At the an estimate of Ce³⁺'s light (PBEsol ΔSCF and a learned potential's force constants, scaled to measurement) level, Ba2LuSi2O6F3 in No. 123 shows an estimated E_em (Ce³⁺, 5d→4f) of 3.30 eV.

According to an estimate of Ce³⁺'s light (PBEsol ΔSCF and a learned potential's force constants, scaled to measurement), LaLuO3 in No. 148 (site: La1) has an estimated E_em (Ce³⁺, 5d→4f) of 0.96 eV.